Simulation summary

Task: estimate the MACE-MPA-0 (machine-learned potential) result for NiAs-type BeTe (P63/mmc).
Answer: mean atomic volume 19 Å^3/atom

Task: estimate the DFT-PBEsol result for rhombohedral Pb2Y2ZnW2O12 (R-3) (ε_biax = +0.5% in the (0001) plane).
Answer: effective mass of electrons 1.62 m0

Q: What does GFN1-xTB (tight binding) give for monoclinic ScTi5N6 (C2/m) (under an applied pressure of 8 GPa)?
A: The mean atomic volume is 9 Å^3/atom.

Measurements on HgSe (F-43m) find a volume of 27.98 Å³/atom (diffraction).
Q: What does DFT-r2SCAN give for rock-salt HgSe (Fm-3m)?
A: The mean atomic volume is 24 Å^3/atom.

Task: estimate the DFT-PBEsol result for trigonal YCu2As2 (P-3m1).
Answer: E_f -0.6 eV atom⁻¹

Q: What does MACE-MPA-0+D3(BJ) (machine-learned potential) give for tetragonal Ga5As2Sb3 (I-4m2) (uniaxial [110] strain of +2.4%)?
A: The mean atomic volume is 26 Å^3/atom.

Q: What does DFT (LDA) give for hexagonal RbIn2TlSe4 (P-6m2) (remark: doubtful: the result may owe much to the strain of another method's geometry)?
A: The effective mass of electrons is 0.10 m0.

In the lab, Li4WO5 (P-1) shows a band gap of 4.12 eV (powder, UV-Vis diffuse reflectance).
Task: estimate the DSH result for tetragonal Li4WO5 (I4).
Answer: calculated energy gap 6.4 eV

Q: What does SevenNet-0 (machine-learned potential) give for rhombohedral MnPt2Al4 (R-3m)?
A: The lowest zone-centre optic mode frequency (negative when imaginary) is 72.61 cm⁻¹.

Task: estimate the DFT-r2SCAN result for In3BNAs3 (Cm).
Answer: mean atomic volume 21 Å^3/atom

Q: What does DFT-PBEsol give for monoclinic In2SSe2 (Cc)?
A: The E_f is -0.5 eV atom⁻¹.

Task: estimate the DFT-HSE06 result for CaMgTi4O10 (Amm2) (-0.5% uniaxial strain along [001]).
Answer: longest O bond length in the first coordination shell 2.134 Å

In the lab, Sc2O3 (Ia-3) shows a volume of 11.80 Å³/atom (diffraction).
Task: estimate the SevenNet-0 (machine-learned potential) result for Sc2O3 (R-3c).
Answer: mean atomic volume 12 Å^3/atom

Q: What does AM05 give for cubic InGe (F-43m)?
A: The density of states N(E) averaged over approximately EF ± 0.2 eV is 0.680 states/eV per atom, the mean Fermi speed is 6.876 10⁵ m/s, the elastic constant C11 is 40.27 GPa, the elastic constant C12 is 43.55 GPa and the elastic constant C44 is -0.69 GPa.

Task: estimate the GFN1-xTB (tight binding) result for pyrite-type SiN2 (ε_biax = -2.4% in the (001) plane) (remark: doubtful).
Answer: reciprocal of the direction-averaged inverse hole effective mass 1.187 m0

Task: estimate the DFT-PBEsol result for rhombohedral BaSrHf2O6 (R3m).
Answer: lowest zone-centre optic mode frequency (negative when imaginary) -136.2 cm⁻¹, mean electronic dielectric constant ε∞ 4.614, long-wavelength index of refraction (isotropic average) 2.148 and extraordinary minus ordinary refractive index -0.001